Computed values

LaYN2 (lanthanum yttrium nitride) (#123) was studied in B3LYP, where its calculated energy gap equals 1.07 eV.

As measured, bulk In3PAs2 (alloy, F-43m) has a band gap of 0.7 eV (0 K, transmission edge and photoluminescence). Within r²SCAN, the (010) surface of In3PAs2 (Imm2) (19.0 Å film) is found to have a calculated energy gap of 1.04 eV.

A nanosheet of MoSeTe (#164) (3-layer) was studied in GLLB-SC, where its calculated energy gap equals 0.74 eV.

Within r²SCAN, the (001) surface of RhNiAs (rhodium nickel arsenide) (#129) (t_film = 12.2 Å) is found to have a calculated energy gap of 0.00 eV.

Within PBE, the (11-20) surface of WMoN2 (P-6m2) (4.3 Å film) is found to have a calculated energy gap of 0.00 eV.

Measurements on MgTa2O6 (P42/mnm) find an optical gap of 4.28 eV (at an unstated temperature, from the absorption edge in transmission, on a single crystal). a magnesium tantalate(001) slab (#136) (t_film = 9.2 Å) was studied in PBE0@PBE, where its calculated energy gap equals 5.30 eV.

Within revPBE, the (110) surface of TaRuCoAl intermetallic (#99) (t_film = 6.6 Å) is found to have a calculated energy gap of 0.00 eV.

Within PBE, the (10-11) surface of Ni2Cu3 (R-3m) (6.5 Å film) is found to have a calculated energy gap of 0.00 eV.